Relaxed structures from a DFT study of interstitial Ta in InSe (R3m)

They can include metastable forms and reference structures, such as a clean host or a free molecule. Learned potentials proposed many of the starting structures, and made any amorphous part.

A periodic cell (In24Se24Ta, charge -3), relaxed in DD-RSH-CAM:
49
Lattice="-8.0384 2.3205 -8.4174 -2.0096 -8.1217 -8.4174 -10.048 1.1602 8.4174" pbc="T T T"
In -10.155 -5.851 -14.155
Se -10.051 -3.559 -12.876
Se -12.008 -2.552 -10.273
Se -10.046 -5.834 -9.657
Se -6.05 -5.939 -9.592
Se -8.166 -2.192 -9.469
In -4.06 -4.696 -8.457
In -16.049 -4.559 -8.468
In -8.043 -4.629 -8.503
In -11.963 -4.479 -8.46
In -6.042 -1.144 -8.35
In -10.356 -0.908 -8.233
In -8.121 -4.778 -5.736
In -4.06 -4.77 -5.663
In -16.082 -4.572 -5.702
In -18.066 -1.219 -5.666
In -12.016 -4.507 -5.634
In -10.091 -1.17 -5.478
In -6.093 -1.174 -5.543
In -14.179 -1.086 -5.495
In -12.029 2.278 -5.529
Se -14.051 -5.758 -4.514
Se -8.084 -2.479 -4.451
Se -3.924 -2.355 -4.506
Se -6.06 1.238 -4.498
Se -6.102 -5.77 -4.356
Se -10.101 -5.727 -4.301
Se -16.154 -2.378 -4.261
Se -14.158 1.25 -4.278
Se -12.144 -2.289 -4.224
Se -9.967 1.148 -4.197
Se -6.16 -1.261 -2.288
Se -1.841 -1.004 -1.958
Ta -4.004 -2.31 -1.779
Se -12.023 -4.608 -1.246
Se -7.872 -4.55 -1.21
Se -14.045 -1.139 -1.179
Se -9.835 -1.135 -1.179
Se -16.076 2.341 -1.19
Se -11.995 2.331 -1.179
In -0.224 -0.064 -0.133
In -9.948 -3.482 -0.035
In -7.458 -0.072 -0.032
In -11.895 -0.033 -0.026
In -5.823 -3.218 0.114
In -4.388 -0.288 0.135
In -8.211 0.049 2.734
In -11.869 -0.023 2.756
Se -10.074 -1.322 4.142

A periodic cell (In24Se24Ta, charge +5), relaxed in DD-RSH-CAM with forces of up to 0.14 eV/Å left:
49
Lattice="-8.0384 2.3205 -8.4174 -2.0096 -8.1217 -8.4174 -10.048 1.1602 8.4174" pbc="T T T"
In -10.023 -5.798 -14.042
Se -10.016 -3.468 -12.789
Se -6.043 -5.854 -9.774
Se -8.071 -2.33 -9.761
Se -10.087 -5.806 -9.73
Se -12.249 -2.19 -9.681
In -8.04 -4.662 -8.573
In -16.032 -4.684 -8.469
In -12.122 -4.68 -8.466
In -10.012 -1.102 -8.533
In -14.092 -1.117 -8.009
In -5.996 -1.017 -5.76
In -12.081 2.025 -5.756
In -8.129 -4.732 -5.737
In -3.903 -4.693 -5.733
In -10.223 -1.094 -5.679
In -16.06 -4.618 -5.639
In -12.071 -4.604 -5.632
In -14.082 -1.156 -5.199
Se -14.063 -5.805 -4.366
Se -10.061 -5.812 -4.385
Se -6.008 -5.711 -4.253
Se -16.156 -2.372 -4.258
Se -7.896 -2.393 -4.325
Se -4.127 -2.377 -4.267
Se -10.044 1.167 -4.348
Se -6.001 1.162 -4.345
Se -11.966 -2.367 -4.231
Se -14.053 1.284 -4.234
Ta -6.014 -3.525 -3.072
Se -14.096 -1.183 -1.361
Se -10.07 -1.148 -1.372
Se -1.946 -1.145 -1.367
Se -12.061 2.314 -1.371
Se -12.022 -4.654 -1.313
Se -7.826 -4.524 -1.293
Se -6.066 -1.355 -1.298
Se -16.064 2.376 -1.33
In -14.077 -3.509 -0.165
In -16.092 0.022 -0.185
In -3.973 -0.05 -0.173
In -10.056 -3.418 -0.073
In -12.103 -0.016 -0.136
In -8.124 -0.008 -0.05
In -12.022 -6.944 -0.007
In -11.847 0.111 2.687
In -10.003 -3.489 2.753
In -8.026 -0.025 2.782
Se -10.04 -1.182 4.044

A periodic cell (In24Se24Ta, charge -2, net moment 1 μB), relaxed in DD-RSH-CAM:
49
Lattice="-8.0384 2.3205 -8.4174 -2.0096 -8.1217 -8.4174 -10.048 1.1602 8.4174" pbc="T T T"
In -10.165 -5.835 -14.178
Se -10.048 -3.547 -12.874
Se -12.017 -2.549 -10.282
Se -10.034 -5.838 -9.651
Se -6.036 -5.965 -9.562
Se -8.159 -2.224 -9.547
In -16.044 -4.553 -8.463
In -8.027 -4.627 -8.49
In -11.991 -4.495 -8.493
In -4.047 -4.699 -8.439
In -6.059 -1.158 -8.409
In -10.288 -0.975 -8.254
In -13.831 -0.943 -8.26
In -8.102 -4.685 -5.718
In -16.102 -4.577 -5.691
In -12.049 -4.514 -5.671
In -18.068 -1.234 -5.692
In -4.065 -4.744 -5.639
In -6.119 -1.157 -5.608
In -10.05 -1.172 -5.484
In -14.174 -1.139 -5.466
In -12.094 2.314 -5.488
Se -14.064 -5.733 -4.483
Se -3.988 -2.321 -4.454
Se -6.087 1.222 -4.501
Se -10.102 -5.77 -4.393
Se -8.042 -2.429 -4.362
Se -6.117 -5.747 -4.343
Se -16.178 -2.38 -4.247
Se -12.101 -2.309 -4.241
Se -14.136 1.196 -4.211
Se -10.01 1.177 -4.247
Se -6.163 -1.133 -2.086
Se -1.804 -1.063 -1.979
Ta -3.989 -2.311 -1.726
Se -12.032 -4.611 -1.271
Se -7.846 -4.54 -1.207
Se -14.061 -1.167 -1.205
Se -9.916 -1.142 -1.178
Se -16.055 2.341 -1.215
Se -12.018 2.327 -1.21
In -0.189 -0.068 -0.165
In -9.954 -3.513 -0.054
In -7.638 -0.087 -0.051
In -11.975 -0.018 -0.016
In -4.194 -0.294 0.168
In -11.947 0.023 2.771
In -8.043 -0.002 2.753
Se -10.025 -1.256 4.01

A periodic cell (In24Se24Ta, charge +4, net moment 1 μB), relaxed in DD-RSH-CAM with forces of up to 0.10 eV/Å left:
49
Lattice="-8.0384 2.3205 -8.4174 -2.0096 -8.1217 -8.4174 -10.048 1.1602 8.4174" pbc="T T T"
In -10.016 -5.792 -14.045
Se -10.03 -3.456 -12.811
Se -6.059 -5.869 -9.779
Se -10.089 -5.81 -9.785
Se -8.094 -2.33 -9.773
Se -12.199 -2.2 -9.649
In -8.063 -4.668 -8.558
In -16.043 -4.7 -8.468
In -12.113 -4.704 -8.5
In -9.984 -1.1 -8.458
In -14.077 -1.131 -7.997
In -8.095 -4.724 -5.766
In -3.964 -4.723 -5.752
In -6.048 -1.055 -5.786
In -12.055 -4.62 -5.674
In -16.062 -4.637 -5.644
In -10.123 -1.113 -5.609
In -12.051 2.172 -5.646
In -14.068 -1.155 -5.194
Se -14.049 -5.803 -4.387
Se -10.054 -5.815 -4.428
Se -7.903 -2.426 -4.39
Se -4.129 -2.375 -4.361
Se -6.002 1.143 -4.372
Se -6.035 -5.684 -4.319
Se -16.155 -2.378 -4.282
Se -11.963 -2.384 -4.261
Se -10.021 1.176 -4.328
Se -14.068 1.281 -4.255
Ta -5.938 -3.441 -2.899
Se -14.106 -1.187 -1.367
Se -10.098 -1.155 -1.373
Se -12.079 2.286 -1.368
Se -12.026 -4.655 -1.32
Se -7.838 -4.532 -1.268
Se -6.037 -1.322 -1.268
Se -1.96 -1.149 -1.317
Se -16.069 2.376 -1.345
In -14.094 -3.515 -0.159
In -16.111 0.016 -0.186
In -10.068 -3.423 -0.072
In -12.126 -0.033 -0.109
In -8.145 0.007 -0.084
In -3.939 -0.009 -0.071
In -12.016 -6.941 -0.011
In -10.015 -3.487 2.748
In -8.025 -0.015 2.744
In -11.901 0.078 2.711
Se -10.029 -1.174 4.023

A periodic cell (In24Se24Ta, charge +1), relaxed in DD-RSH-CAM with forces of up to 0.12 eV/Å left:
49
Lattice="-8.0384 2.3205 -8.4174 -2.0096 -8.1217 -8.4174 -10.048 1.1602 8.4174" pbc="T T T"
In -10.041 -5.803 -14.109
Se -10.004 -3.478 -12.86
Se -12.054 -2.301 -9.969
Se -6.04 -5.811 -9.76
Se -10.085 -5.793 -9.708
Se -8.133 -2.298 -9.72
In -16.063 -4.596 -8.478
In -12.119 -4.603 -8.513
In -8.038 -4.624 -8.524
In -10.15 -1.122 -8.413
In -14.08 -1.187 -8.145
In -8.009 -4.743 -5.739
In -3.978 -4.686 -5.723
In -16.065 -4.629 -5.654
In -12.046 -4.594 -5.688
In -18.016 -1.189 -5.677
In -6.103 -1.158 -5.726
In -9.949 -1.12 -5.564
In -13.976 -1.19 -5.331
Se -10.05 -5.854 -4.508
Se -14.035 -5.767 -4.384
Se -4.153 -2.398 -4.37
Se -6.029 1.14 -4.436
Se -10.031 1.226 -4.357
Se -5.977 -5.652 -4.291
Se -7.884 -2.542 -4.281
Se -16.086 -2.356 -4.299
Se -11.92 -2.379 -4.263
Se -14.055 1.218 -4.306
Ta -6.065 -3.376 -2.448
Se -8.191 -4.735 -1.646
Se -5.965 -1.002 -1.556
Se -12.026 -4.635 -1.303
Se -14.082 -1.168 -1.294
Se -10.103 -1.149 -1.276
Se -2.003 -1.137 -1.312
Se -16.059 2.326 -1.302
Se -12.088 2.267 -1.284
In -14.078 -3.512 -0.098
In -9.991 -3.49 -0.08
In -16.138 -0.013 -0.105
In -8.042 -0.029 -0.11
In -12.121 -0.026 0.033
In -3.991 0.01 -0.03
In -8.008 -0.07 2.705
In -4.007 0.019 2.817
In -12.048 0.01 2.866
Se -10.012 -1.193 4.009
In -10.037 1.158 8.353

A periodic cell (In24Se24Ta, charge +1, net moment 2 μB), relaxed in DD-RSH-CAM:
49
Lattice="-8.0384 2.3205 -8.4174 -2.0096 -8.1217 -8.4174 -10.048 1.1602 8.4174" pbc="T T T"
In -10.02 -5.795 -14.102
Se -10.002 -3.473 -12.859
Se -11.963 -2.349 -9.867
Se -10.091 -5.796 -9.697
Se -6.028 -5.804 -9.734
Se -8.08 -2.315 -9.716
In -16.072 -4.615 -8.527
In -12.112 -4.614 -8.483
In -8.048 -4.649 -8.511
In -10.068 -1.172 -8.411
In -14.076 -1.144 -8.17
In -8.034 -4.69 -5.722
In -3.976 -4.665 -5.707
In -16.051 -4.608 -5.706
In -12.065 -4.625 -5.672
In -6.003 -1.11 -5.744
In -10.061 -1.178 -5.559
In -12.068 2.3 -5.59
In -13.982 -1.158 -5.357
Se -10.049 -5.835 -4.483
Se -14.071 -5.784 -4.39
Se -7.88 -2.4 -4.379
Se -4.132 -2.388 -4.351
Se -10.015 1.177 -4.378
Se -5.993 1.176 -4.448
Se -5.997 -5.696 -4.33
Se -16.082 -2.35 -4.335
Se -14.063 1.234 -4.263
Se -11.967 -2.402 -4.227
Ta -6.076 -3.43 -2.46
Se -8.228 -4.761 -1.617
Se -6.005 -0.931 -1.553
Se -12.068 -4.654 -1.303
Se -14.071 -1.166 -1.316
Se -10.08 -1.151 -1.276
Se -16.088 2.325 -1.332
Se -12.066 2.265 -1.288
Se -2.041 -1.173 -1.236
In -14.074 -3.486 -0.079
In -10.005 -3.508 -0.112
In -16.096 0.006 -0.113
In -8.024 -0.031 -0.091
In -12.103 -0.034 0.014
In -4.048 0.02 -0.027
In -9.984 -3.501 2.709
In -8.012 -0.053 2.722
In -12.045 -0.001 2.846
Se -10.021 -1.197 4.01
In -10.041 1.156 8.366

A periodic cell (In24Se24Ta, charge -1, net moment 2 μB), relaxed in DD-RSH-CAM:
49
Lattice="-8.0384 2.3205 -8.4174 -2.0096 -8.1217 -8.4174 -10.048 1.1602 8.4174" pbc="T T T"
In -10.085 -5.836 -14.162
Se -10.002 -3.496 -12.951
Se -11.89 -2.686 -10.263
Se -6.076 -5.742 -9.706
Se -8.204 -2.248 -9.704
Se -10.067 -5.825 -9.627
In -12.113 -4.599 -8.483
In -8.088 -4.54 -8.463
In -6.165 -1.169 -8.498
In -10.447 -1.093 -8.537
In -16.035 -4.595 -8.444
In -13.399 -0.954 -8.101
In -4.016 -4.694 -5.723
In -8.043 -4.629 -5.668
In -12.084 -4.532 -5.66
In -9.881 -1.221 -5.685
In -6.152 -1.173 -5.703
In -16.103 -4.61 -5.635
In -14.117 -1.193 -5.416
Se -10.086 -5.793 -4.465
Se -6.072 1.151 -4.454
Se -14.07 -5.768 -4.379
Se -6.018 -5.756 -4.377
Se -4.145 -2.408 -4.371
Se -10.074 1.191 -4.441
Se -11.97 -2.314 -4.293
Se -14.062 1.235 -4.27
Se -16.186 -2.38 -4.235
Se -7.751 -2.528 -4.116
Ta -5.886 -3.487 -2.393
Se -6.077 -0.938 -1.574
Se -8.032 -4.716 -1.469
Se -2.022 -1.073 -1.425
Se -12.006 -4.601 -1.294
Se -14.118 -1.146 -1.263
Se -16.051 2.329 -1.278
Se -10.098 -1.133 -1.241
Se -12.086 2.222 -1.229
In -14.066 -3.492 -0.091
In -9.903 -3.49 -0.096
In -4.052 -0.006 -0.134
In -8.027 -0.055 -0.03
In -12.132 -0.054 0.071
In -9.969 -3.505 2.704
In -4.06 -0.094 2.717
In -8.003 -0.023 2.773
In -12.062 -0.007 2.895
Se -10.019 -1.199 4.026
In -10.072 1.159 8.305

A periodic cell (In24Se24Ta, net moment 3 μB), relaxed in DD-RSH-CAM with forces of up to 0.12 eV/Å left:
49
Lattice="-8.0384 2.3205 -8.4174 -2.0096 -8.1217 -8.4174 -10.048 1.1602 8.4174" pbc="T T T"
In -10.067 -5.817 -14.122
Se -10.068 -3.496 -12.871
Se -11.963 -2.493 -10.022
Se -10.078 -5.82 -9.686
Se -6.063 -5.785 -9.744
Se -8.147 -2.295 -9.731
In -12.123 -4.652 -8.484
In -8.072 -4.607 -8.487
In -10.178 -1.034 -8.47
In -16.022 -4.6 -8.441
In -13.128 -0.741 -8.032
In -8.046 -4.703 -5.689
In -4.038 -4.709 -5.734
In -12.076 -4.599 -5.671
In -6.103 -1.16 -5.741
In -12.1 2.213 -5.689
In -16.124 -4.64 -5.635
In -10.019 -1.195 -5.638
In -14.236 -1.276 -5.529
Se -14.079 -5.781 -4.383
Se -10.078 -5.817 -4.438
Se -4.147 -2.406 -4.404
Se -12.042 -2.333 -4.363
Se -6.076 1.119 -4.423
Se -14.086 1.156 -4.362
Se -10.064 1.169 -4.424
Se -6.02 -5.733 -4.325
Se -7.838 -2.493 -4.263
Se -16.25 -2.406 -4.244
Ta -5.984 -3.477 -2.499
Se -6.056 -1.03 -1.46
Se -8.014 -4.657 -1.354
Se -1.934 -1.074 -1.394
Se -11.998 -4.595 -1.305
Se -14.112 -1.166 -1.298
Se -10.113 -1.135 -1.275
Se -12.093 2.242 -1.278
Se -16.029 2.346 -1.302
In -12.005 -6.922 -0.079
In -14.073 -3.508 -0.107
In -9.947 -3.454 -0.054
In -16.164 0.006 -0.116
In -3.959 -0.005 -0.101
In -12.138 -0.042 0.029
In -8.078 -0.034 -0.04
In -10.053 -3.5 2.746
In -8.039 -0.03 2.764
In -12.063 0.001 2.855
Se -10.049 -1.185 4.041

A periodic cell (In24Se24Ta, net moment 3 μB), relaxed in HSE06:
49
Lattice="-8.0384 2.3205 -8.4174 -2.0096 -8.1217 -8.4174 -10.048 1.1602 8.4174" pbc="T T T"
In -10.067 -5.82 -14.13
Se -10.073 -3.498 -12.883
Se -11.96 -2.495 -10.012
Se -10.078 -5.822 -9.684
Se -6.061 -5.783 -9.729
Se -8.142 -2.297 -9.707
In -12.12 -4.655 -8.477
In -8.075 -4.613 -8.476
In -10.18 -1.038 -8.459
In -16.021 -4.594 -8.439
In -13.119 -0.727 -8.03
In -8.043 -4.691 -5.694
In -4.043 -4.706 -5.737
In -12.079 -4.602 -5.683
In -6.103 -1.168 -5.742
In -12.095 2.213 -5.698
In -16.129 -4.64 -5.649
In -10.02 -1.197 -5.645
In -14.24 -1.277 -5.548
Se -10.074 -5.811 -4.453
Se -14.086 -5.778 -4.395
Se -4.148 -2.406 -4.401
Se -12.042 -2.334 -4.378
Se -6.077 1.114 -4.434
Se -14.083 1.157 -4.378
Se -10.062 1.165 -4.433
Se -6.023 -5.724 -4.326
Se -7.834 -2.491 -4.253
Se -16.25 -2.407 -4.258
Ta -5.979 -3.48 -2.494
Se -6.062 -1.028 -1.459
Se -8.019 -4.654 -1.359
Se -1.94 -1.078 -1.377
Se -11.999 -4.598 -1.294
Se -14.109 -1.166 -1.288
Se -10.111 -1.135 -1.267
Se -12.09 2.24 -1.268
Se -16.029 2.349 -1.291
In -12.007 -6.924 -0.069
In -14.069 -3.506 -0.094
In -9.947 -3.454 -0.05
In -16.157 0.008 -0.101
In -3.966 -0.004 -0.093
In -12.136 -0.045 0.038
In -8.078 -0.031 -0.034
In -10.056 -3.506 2.733
In -12.065 0.002 2.847
In -8.038 -0.029 2.754
Se -10.051 -1.189 4.024

A periodic cell (In24Se24Ta, charge +1, net moment 2 μB), relaxed in DD-RSH-CAM:
49
Lattice="-8.0384 2.3205 -8.4174 -2.0096 -8.1217 -8.4174 -10.048 1.1602 8.4174" pbc="T T T"
In -10.042 -5.795 -14.107
Se -10.037 -3.479 -12.855
Se -11.905 -2.394 -9.94
Se -10.077 -5.809 -9.697
Se -6.026 -5.804 -9.744
Se -8.059 -2.312 -9.724
In -16.069 -4.624 -8.493
In -12.095 -4.61 -8.489
In -8.04 -4.643 -8.512
In -10.068 -1.186 -8.442
In -14.074 -1.166 -8.187
In -8.05 -4.673 -5.72
In -3.989 -4.666 -5.727
In -16.077 -4.613 -5.674
In -12.079 -4.619 -5.674
In -6.034 -1.114 -5.735
In -10.072 -1.174 -5.584
In -12.084 2.295 -5.598
In -14.049 -1.16 -5.374
Se -10.059 -5.813 -4.47
Se -14.08 -5.779 -4.376
Se -7.908 -2.393 -4.368
Se -4.148 -2.391 -4.363
Se -10.033 1.177 -4.386
Se -6.025 1.169 -4.437
Se -6.01 -5.686 -4.343
Se -16.12 -2.353 -4.309
Se -11.999 -2.379 -4.265
Se -14.079 1.235 -4.275
Ta -6.006 -3.442 -2.467
Se -8.172 -4.721 -1.531
Se -6.021 -0.942 -1.548
Se -12.046 -4.646 -1.307
Se -14.068 -1.155 -1.316
Se -10.085 -1.142 -1.274
Se -16.081 2.333 -1.323
Se -12.067 2.279 -1.284
Se -2.043 -1.17 -1.243
In -14.066 -3.484 -0.1
In -10.018 -3.48 -0.079
In -16.089 0.011 -0.104
In -8.03 -0.032 -0.075
In -12.103 -0.02 0.012
In -4.055 0.021 -0.042
In -10.019 -3.502 2.736
In -8.028 -0.033 2.737
In -12.047 0.009 2.849
Se -10.034 -1.188 4.023
In -10.043 1.16 8.361

A periodic cell (In24Se24Ta, charge +1, atomic moments summing to 1.4 μB), relaxed in r2SCAN+rVV10:
49
Lattice="-8.0384 2.3205 -8.4174 -2.0096 -8.1217 -8.4174 -10.048 1.1602 8.4174" pbc="T T T"
In -10.049 -5.796 -14.119
Se -10.04 -3.481 -12.849
Se -11.909 -2.394 -9.966
Se -6.026 -5.807 -9.755
Se -10.075 -5.809 -9.705
Se -8.069 -2.31 -9.74
In -16.066 -4.623 -8.481
In -12.097 -4.609 -8.481
In -8.038 -4.638 -8.508
In -10.076 -1.181 -8.434
In -14.073 -1.17 -8.169
In -8.052 -4.674 -5.731
In -3.991 -4.666 -5.741
In -16.078 -4.614 -5.674
In -12.082 -4.618 -5.678
In -6.04 -1.113 -5.745
In -10.069 -1.173 -5.59
In -12.084 2.29 -5.607
In -14.05 -1.163 -5.373
Se -10.06 -5.814 -4.46
Se -14.078 -5.783 -4.363
Se -7.907 -2.4 -4.357
Se -4.147 -2.389 -4.361
Se -10.035 1.179 -4.373
Se -6.033 1.171 -4.428
Se -6.012 -5.692 -4.341
Se -16.124 -2.356 -4.29
Se -11.996 -2.38 -4.251
Se -14.077 1.235 -4.259
Ta -6.002 -3.442 -2.444
Se -6.017 -0.947 -1.562
Se -8.169 -4.719 -1.547
Se -12.043 -4.645 -1.318
Se -2.042 -1.168 -1.265
Se -14.068 -1.15 -1.33
Se -10.076 -1.146 -1.283
Se -16.077 2.336 -1.332
Se -12.068 2.283 -1.3
In -14.065 -3.479 -0.1
In -10.016 -3.482 -0.066
In -16.096 0.011 -0.102
In -8.028 -0.031 -0.061
In -12.099 -0.017 0.01
In -4.047 0.018 -0.032
In -10.019 -3.5 2.737
In -8.027 -0.037 2.739
In -12.046 0.011 2.833
Se -10.039 -1.184 4.037
In -10.045 1.159 8.363
